[HSE] Na2Zn3(SeO3)4 [C2/c, no. 15]: mean atomic volume = 14.8 Å³ per atom [measured: volume 14.16 Å³/atom (293 K, diffraction)]
[PET-OMat (a learned potential that was trained on PBE), at its own relaxed structure and not DFT's] beta-selenium tetrachloride: mean atomic volume = 34.7 Å³ per atom [measured: volume 27.18 Å³/atom (diffraction)]
[BEEF-vdW] half-Heusler MnPtSn [F-43m, no. 216]: mean atomic volume = 20.7 Å³ per atom [measured: volume 20.48 Å³/atom (diffraction)]
[GGA-PBEsol] orthorhombic silicon disulfide [Ibam, no. 72]: mean atomic volume = 26.1 Å³ per atom [measured: volume 24.65 Å³/atom (diffraction)]